Formula; Symmetry; Theory; Result; lab value
hexagonal tantalum diboride; -; r2SCAN meta-GGA; "density 12.30 g/cm³; cohesive energy 7.46 eV/atom; states at Fermi level 0.315 per eV per atom"; density 12.6 g/cm³ (AlB2 type, X-ray density), cohesive energy 502.9 kcal/mol (derived from formation enthalpy at 298 K)
tungstia; No. 183; r2SCAN meta-GGA; formation energy -2.29 eV/atom; WO3 (P21/c): formation enthalpy -842.9 kJ/mol
lithium hexachlorozirconate; No. 162; r2SCAN meta-GGA; net magnetic moment 0.00 μB/atom; -
Ba3BiMn3N3; No. 69; r2SCAN meta-GGA; formation energy -0.68 eV/atom; -
In2ThF6; No. 189; HSE06 hybrid DFT; formation energy -3.11 eV/atom; -
CsSCN; Pnma; r2SCAN+rVV10; net magnetic moment 0.00 μB/atom; -
CsMo2Br6Cl; No. 141; a test of r2SCAN+U+rVV10's magnetic order (no splitting calculated); mean altermagnetic splitting in HSE06 0.000 eV; -
EuNi2B6; No. 65; DFT (PBE); "largest atomic moment 6.38 μB; magnetisation 0.87 T; size of the spin polarisation at Fermi level 49 %; lead of parallel spins over the best other order 2 meV per magnetic atom"; -
BeCdP2Se; No. 14; DFT (PBE); volume 20.6 Å³/atom; -
sodium trifluoromanganate; No. 43; a learned potential, which relaxed it where DFT didn't; "volume, as a learned potential alone relaxes it 14.16 Å³ per atom; formation energy, as a learned potential alone relaxes it -2.932 eV per atom; energy above rivals, as a learned potential alone relaxes it 68 meV per atom"; -
SrP2N4; No. 40; r2SCAN+U ΔSCF, scaled to measurement; estimated energy of Eu²⁺'s lowest 4f-5d absorption 3.09 eV; -
copper silver sulfide; No. 36; r2SCAN meta-GGA; net magnetic moment 0.00 μB/atom; -
mercury titanate; No. 167; DFT-LDA; formation energy -2.18 eV/atom; -
Cs3Bi2F9; No. 166; r2SCAN+rVV10; volume 24.8 Å³/atom; -
AlMoF6; No. 12; r2SCAN+U; "largest atomic moment 1.71 μB; magnetisation 0.00 T; lead of parallel spins over the best other order -107 meV per magnetic atom"; -
Sr5SnBr6; No. 12; r2SCAN+rVV10; net magnetic moment 0.00 μB/atom; -